Relaxed structures from a DFT study of interstitial N in CaF2 (Fm-3m)

They can include metastable forms and reference structures, such as a clean host or a free molecule. Learned potentials proposed many of the starting structures, and made any amorphous part.

A periodic cell (Ca20F40N, charge -1, atomic moments summing to 1.4 μB), relaxed in r2SCAN with forces of up to 0.12 eV/Å left:
61
Lattice="-2.7192 5.4383 8.1575 8.1575 5.4383 2.7192 -8.1575 5.4383 -2.7192" pbc="T T T"
N -6.904 6.704 -1.475
F -5.542 8.041 -0.101
Ca -2.783 2.71 -0.026
Ca -5.423 5.537 0
Ca -2.855 8.137 -0.034
F 1.243 4.155 1.248
F -4.116 4.067 1.332
F -1.399 4.054 1.34
F -1.383 6.793 1.311
F 1.33 6.804 1.327
F -1.408 9.486 1.311
F 1.32 9.527 1.328
F -4.014 6.721 1.421
F -4.057 9.569 1.376
F -6.903 6.705 1.48
Ca -5.472 8.145 2.585
Ca 0.054 2.716 2.743
Ca 2.671 5.335 2.681
Ca -2.711 5.398 2.707
Ca -0.021 8.156 2.672
Ca -2.737 10.889 2.687
F -4.101 6.794 4.04
F -1.389 6.797 4.03
F 1.309 6.795 4.035
F 4.002 6.785 4.042
F 6.684 6.788 4.021
F -4.1 9.492 4.025
F -1.392 9.508 4.037
F 1.331 9.506 4.033
F -4.116 12.228 4.029
F -1.395 4.069 4.08
F 1.263 4.157 4.135
F -9.564 9.493 4.052
F -6.83 9.501 4.051
F -1.4 12.229 4.051
Ca -0.055 5.464 5.444
Ca 2.671 8.148 5.382
Ca -2.757 8.15 5.394
Ca -5.441 10.824 5.365
Ca -0.058 10.828 5.446
Ca -2.754 13.572 5.4
F -1.443 6.794 6.722
F -6.661 12.151 6.69
F -4.077 12.224 6.741
F -4.136 6.788 6.75
F 1.322 6.798 6.758
F -6.839 9.512 6.776
F -4.119 9.492 6.761
F -1.401 9.484 6.768
F 1.336 9.506 6.755
F 4.05 9.501 6.756
F -1.381 12.226 6.772
F 1.331 12.243 6.798
Ca -2.783 10.887 8.104
Ca 2.696 10.902 8.086
Ca -0.024 13.596 8.146
Ca 0.027 8.152 8.222
F 1.403 9.598 9.421
F 4.021 9.473 9.453
F 1.311 12.231 9.5
Ca 5.32 10.803 10.787

A periodic cell (Ca20F40N, charge -1, atomic moments summing to 1.3 μB), relaxed in r2SCAN with forces of up to 0.11 eV/Å left:
61
Lattice="-2.7192 5.4383 8.1575 8.1575 5.4383 2.7192 -8.1575 5.4383 -2.7192" pbc="T T T"
F -6.756 6.725 -1.407
Ca -2.815 2.637 -0.038
Ca -5.398 5.287 -0.04
Ca -2.681 8.076 0.075
F 1.318 9.529 1.249
F -1.306 3.995 1.337
F 1.441 4.001 1.33
F 1.298 6.639 1.273
F -4.057 6.72 1.347
F -6.757 6.754 1.32
F -3.946 4.103 1.398
F -1.313 6.73 1.367
F -1.308 9.444 1.362
F -4.03 9.437 1.469
Ca 0.068 2.654 2.67
Ca -2.63 5.391 2.714
Ca -5.424 8.098 2.696
Ca 0.16 8.096 2.704
F 2.778 8.054 2.7
Ca -2.638 10.78 2.746
Ca 2.736 5.526 2.768
F -4.032 6.745 4.026
F 6.837 6.742 4.046
F -1.31 3.995 4.062
F 1.399 4.027 4.052
F -1.325 6.736 4.075
F -9.521 9.426 4.068
F -6.785 9.43 4.065
F -1.316 9.43 4.077
F -4.048 9.458 4.107
F 1.316 9.568 4.08
F -4.032 12.189 4.064
F -1.314 12.182 4.06
F 4.218 6.646 4.163
F 1.287 6.672 4.174
Ca 2.765 8.106 5.262
Ca -2.694 8.088 5.415
Ca 0.016 10.849 5.432
Ca -5.385 10.857 5.397
Ca -2.693 13.524 5.426
Ca 0.003 5.32 5.459
F -4.059 6.736 6.74
F 1.413 9.43 6.655
F 4.149 9.435 6.75
F -6.689 9.545 6.691
F -1.349 6.711 6.76
F 1.403 6.717 6.772
F -4.057 9.429 6.787
F -1.332 9.445 6.765
F -6.76 12.217 6.79
F -4.043 12.168 6.801
F -1.337 12.173 6.787
F 1.381 12.178 6.764
Ca 2.787 10.784 8.017
Ca 0.033 8.062 8.065
Ca -2.711 10.764 8.122
Ca 0.028 13.512 8.275
F 1.474 12.038 9.395
F 4.06 9.439 9.489
N 1.366 9.464 9.518
Ca 5.417 10.835 10.83

A periodic cell (Ca39F78N, charge -1, atomic moments summing to 1.3 μB), relaxed in r2SCAN:
118
Lattice="-8.1575 5.4383 8.1575 -8.1575 -8.1575 5.4383 8.1575 5.4383 8.1575" pbc="T T T"
F -1.353 -1.361 1.367
Ca -2.735 -0.001 2.71
F -4.078 -4.072 4.081
F -4.087 -1.35 4.081
F -1.356 -1.353 4.071
F 1.393 1.349 4.064
F -4.085 1.36 4.079
F -1.361 1.354 4.067
Ca -5.442 -5.421 5.416
Ca -2.735 -2.695 5.433
Ca 0.033 0.017 5.418
Ca -2.711 2.729 5.425
Ca -5.443 -0.004 5.451
Ca 2.698 2.896 5.514
F -6.817 -6.801 6.755
F -6.787 -4.08 6.784
F -4.083 -4.059 6.772
F -6.794 -1.362 6.793
F -4.082 -1.355 6.783
F -1.346 -1.343 6.782
F -6.802 1.37 6.783
F -4.074 1.368 6.786
F -1.35 1.367 6.782
F 1.362 1.367 6.802
F -6.802 4.077 6.774
F -4.091 4.074 6.78
F -1.375 4.076 6.786
F 1.249 4.027 6.923
F 4.172 4.003 6.92
Ca -8.164 -5.464 8.134
Ca -8.161 0.016 8.143
Ca -2.705 0.017 8.13
Ca -5.441 2.703 8.149
Ca -0.028 2.702 8.191
Ca -5.439 -2.736 8.288
F -6.899 -4.166 9.445
F -3.998 -4.21 9.42
F -6.873 -1.279 9.437
F -3.995 -1.285 9.423
F -9.532 -4.082 9.513
F -9.525 -1.365 9.523
F -1.355 -1.364 9.511
F -9.503 1.349 9.528
F 1.348 1.347 9.522
F -6.788 1.367 9.517
F -4.083 1.369 9.515
F -1.377 1.355 9.529
F -6.817 4.067 9.472
F -4.081 4.073 9.491
F -1.379 4.078 9.523
F 1.352 4.078 9.546
F 4.07 4.084 9.541
Ca -5.46 5.434 10.782
F -5.42 -2.754 10.881
Ca -8.037 -2.713 10.875
Ca -2.863 -2.731 10.868
Ca -5.43 -0.122 10.87
Ca -10.87 -0.015 10.878
Ca -0.021 -0.015 10.876
Ca -8.142 2.711 10.877
Ca -2.739 2.725 10.887
Ca 2.714 2.728 10.869
Ca -0.001 5.431 10.872
F -12.247 -1.361 12.184
F -9.52 -1.358 12.224
F -1.362 -1.363 12.224
F -9.525 1.373 12.235
F -6.788 1.374 12.227
F -4.082 1.388 12.234
F -1.354 1.37 12.241
F 1.349 1.365 12.225
F -6.791 4.08 12.206
F -4.085 4.121 12.23
F 1.36 4.083 12.242
N -4.117 6.806 12.247
F -1.396 6.79 12.219
F 1.341 6.798 12.238
F -6.872 -1.27 12.313
F -3.997 -1.262 12.316
F -1.363 4.08 12.257
Ca -10.87 -2.726 13.549
Ca -5.439 -2.701 13.485
Ca -0.023 -2.726 13.556
Ca -8.161 0.029 13.597
Ca -2.706 0.027 13.611
Ca -5.436 2.721 13.582
Ca 0.016 2.725 13.608
Ca -0.026 8.175 13.573
Ca -2.719 5.437 13.668
F -12.231 -1.359 14.824
F -9.501 -1.369 14.926
F -1.37 -1.37 14.94
F -9.512 1.388 14.93
F -6.795 4.084 14.943
F -1.359 9.516 14.938
F -6.799 -1.359 14.967
F -4.084 -1.358 14.968
F -6.8 1.372 14.956
F -4.075 1.363 14.961
F -1.35 1.366 14.961
F -4.081 4.056 14.96
F -1.354 4.076 14.971
F -1.347 6.81 14.956
F -4.062 6.773 15.078
Ca -10.851 -0.003 16.21
Ca -5.444 -0.009 16.301
Ca -8.166 2.733 16.319
Ca -2.711 2.716 16.334
Ca -5.438 5.445 16.318
Ca -2.704 8.136 16.363
F -9.515 1.362 17.648
F -6.8 1.358 17.658
F -4.089 1.354 17.67
F -6.802 4.077 17.669
F -4.083 4.073 17.657
F -4.079 6.79 17.73
Ca -5.444 2.716 19.018
F -6.803 4.078 20.374
